Simulation summary

Q: What does DFT-PBEsol give for In2SeBr2Cl2 (Fmmm)?
A: The bulk modulus B is 16 GPa.

Q: What does mBJ give for In3PAs2 (I-4m2)?
A: The electron effective mass m* is 0.06 m_0.

Q: What does Stillinger-Weber (force field) give for CdZn2SeTe2 (P2) (remark: doubtful: it relaxed to a cell whose proportions differ from the given one's by over 8%; without LO-TO splitting)?
A: The highest-frequency Γ mode without LO–TO splitting is 268 1/cm.

Q: What does r²SCAN+SOC give for LuZrZnCd (I4/mmm)?
A: The electronic density of states near the Fermi level (within about 0.2 eV) is 0.850 states/eV per atom.

Task: estimate the DFT-PBEsol result for TiReSn2S8 (C2/m) (remark: without LO-TO splitting).
Answer: highest-frequency Γ mode without LO–TO splitting 363 1/cm

Task: estimate the DFT-r2SCAN result for NiAsS (Pmn21).
Answer: mean atomic volume 15.7 Å3/atom
When NiAsS (P213) is measured, the volume is 15.34 Å³/atom (diffraction).

Q: What does PET-OMAD-S (machine-learned potential) give for CuGePS (R3m) (remark: without LO-TO splitting)?
A: The highest-frequency Γ mode without LO–TO splitting is 398 1/cm.

Q: What does DFT-PBEsol give for CdBiSbTe (R3m)?
A: The mean atomic volume is 38.2 Å3/atom.